Computed values

Compound; Space group; System; Theory; Remark; Result; experimental value
tetragonal AgAl4; I4/mmm, no. 139; on the lattice of CuAl4; GGA-PBEsol; -; resistivity times mean free path, ρλ (along c) 10.43 10⁻¹⁶ Ω m²; -
Pb2HfTiO6; R3m; -; GGA-PBEsol; -; "density 9.297 g/cm³; mean distance to the nearest neighbour 2.060 Å; lattice constant a 5.687 Å; lattice constant c 14.09 Å; shortest distance from Pb to another atom 2.463 Å"; -
hexagonal lithium bismuthide; P6_3/mmc, no. 194; -; GGA-PBE; without LO-TO splitting; highest zone-center phonon frequency 396 cm⁻¹; -
beta-tin silicon; I4_1/amd, no. 141; -; GFN1-xTB (tight binding); -; "longitudinal speed of sound in a polycrystal 8.688 km/s; transverse speed of sound in a polycrystal 4.920 km/s; elastic Debye temperature 635.7 K"; "Si (Fd-3m): longitudinal speed of sound 8.47 km/s; Si (cubic, Fd-3m): transverse speed of sound 5.344 km/s (0 K); Si (phase not stated): Debye temperature 625 K (100 to 300 K, calorimetric, chosen to fit specific heat at 100-300 K)"
rhombohedral Mg2CaHgO4; R3m, no. 160; at 10 GPa; vdW-DF; -; mean electron effective mass 0.43 electron masses; -
orthorhombic FeNiSi2; Pmn2_1, no. 31; -3% biaxial strain in the (001) plane; GGA-PBEsol; -; volume 11.2 Å³ per atom; -
GaBNP; P3m1; at 2 GPa; vdW-DF-C09; -; "density of states within about 0.2 eV of the Fermi level 0.159 states/eV per atom; mean Fermi velocity 12.06 10⁵ m/s"; -
rhombohedral Al7P2As5; R3m, no. 160; -; LDA; doubtful: it includes the strain energy of another functional's geometry; formation energy -0.52 eV per atom; -
IrPd2NiGe4; Pm; -; GGA-PBEsol; -; formation energy -0.43 eV per atom; -
tetragonal AgCuGa2Se4; I-4, no. 82; -2.25% uniaxial strain along [110]; GGA-PBEsol; -; "lattice constant c 11.33 Å; density 5.729 g/cm³; mean distance to the nearest neighbour 2.421 Å; shortest distance from Ga to its first shell of neighbours 2.422 Å; longest distance from Ga to its first shell of neighbours 2.441 Å; mean transverse strain 0.738 %"; -
hexagonal cadmium telluride; -; -; GLLB-SC; -; theoretical band gap 1.27 eV; CdTe (P63mc): band gap 1.47 eV (film, UV-Vis absorption)
trigonal In2AlSb2As; P3m1, no. 156; +2.4% biaxial strain in the (0001) plane, other dimensions held; GGA-PBEsol; -; "mean distance to the nearest neighbour 2.671 Å; shortest distance from Sb to its first shell of neighbours 2.739 Å; longest distance from Sb to its first shell of neighbours 2.837 Å"; -